NaLiSe (F-43m) by GGA-PBEsol -> hole effective mass mh* harmonically averaged over directions 0.677 m_e, Voigt–Reuss–Hill shear modulus 13.29 GPa, Young's modulus (Voigt–Reuss–Hill average) 34.68 GPa, elastic stiffness coefficient c11 54.46 GPa, elastic stiffness coefficient c12 17.19 GPa
BaCaCu2Ga2 (P-3m1) by r²SCAN -> c-axis resistivity–mean free path product 83.25 10⁻¹⁶ Ω m²
PbSn2ZnS4 (Cm) by LDA -> V/N 23.2 Å3/atom
In6As5N (P31m), +1% (10-10) biaxial strain, out-of-plane dimension fixed by GGA-PBEsol -> strain-induced change in total energy 2.267 meV atom⁻¹, mean in-plane stress σ∥ (positive = tensile) 1.410 GPa
CsScGeBr3Cl3 (P1) by HSE -> calculated minimum direct band gap 4.111 eV
Mg2Y3Al (P-3m1), in the Mg2Y3In lattice by LDA (VWN)+SOC -> DOS within ~0.2 eV of EF 1.046 states/eV per atom
tetradymite (Bi2Te2S) (R-3m) by rVV10 -> V/N 32.8 Å3/atom [experiment: volume 32.48 Å³/atom (diffraction)]
Ni2CuAl3 (Cmmm) by r2SCAN+rVV10 -> V/N 12.0 Å3/atom
Nb2W3Mo4 (P-3m1), +0.5% biaxial strain in the (0001) plane by PET-MAD-S 1.6 (machine-learned potential) -> strain-induced change in total energy 0.832 meV atom⁻¹, mean in-plane stress σ∥ (positive = tensile) 1.639 GPa
YNbO4 (Cmcm) by GGA-PBEsol -> Voigt–Reuss–Hill shear modulus 29.18 GPa, Young's modulus (Voigt–Reuss–Hill average) 75.56 GPa, ν (Hill average) 0.295, longitudinal sound velocity vl (polycrystalline) 4.866 km s⁻¹, speed of sound (shear waves, polycrystal) 2.625 km s⁻¹
PtSi2 (Fm-3m) by HISS -> calculated band gap Eg 0.00 eV
NaFeS3 (R-3), +2% (0001) biaxial strain by GGA-PBEsol -> V/N 18.9 Å3/atom
MgNiCuZn (F-43m) by TM -> enthalpy of formation -0.11 eV per atom
CdInAlO4 (Imma) by PET-MAD-S 1.6 (machine-learned potential) -> lowest Γ-point phonon frequency excluding acoustic modes (imaginary reported as negative) 110.4 cm⁻¹, directionally averaged lattice thermal conductivity κL at 300 K 11.63 W m-1 K-1, directionally averaged lattice thermal conductivity at 300 K without isotope scattering 11.79 W m-1 K-1
LuCo2Ge2 (I4/mmm), ε_[001] = -3%, uniaxial by r²SCAN -> calculated band gap Eg 0.00 eV
B2NP (P-4m2), -3% (110) biaxial strain by r²SCAN -> strain-induced change in total energy 29.76 meV atom⁻¹, mean in-plane stress σ∥ (positive = tensile) -19.01 GPa